Crystal; Symmetry; Case; Method; Volume [Å³ per atom]; measured
Mg3ZnO4; Pm-3m; at 10 GPa; SCAN+rVV10; 8.8; -
GaVO4 (gallium vanadate); I-4; -; BLYP; 20.3; -
CsH6InLiRb; P3m1; -1.6% biaxial strain in the (0001) plane; PBEsol; 15.8; -
Bi2O2Se; I4/mmm; -1.5% biaxial strain in the (110) plane; r2SCAN; 18.3; unstrained Bi2O2Se (I4/mmm): volume 18.49 Å³/atom (diffraction)
CdZn3Se3Te; Pmm2; -; HISS; 25.5; -
AgSr2Zn; Amm2; -; PET-OMAD-S (machine-learned potential); 30.3; -
Al5N4; R-3m; -; HSE06+D3(BJ); 8.8; -
Hf2S3Se; Pm; -; vdW-DF-cx; 22.7; -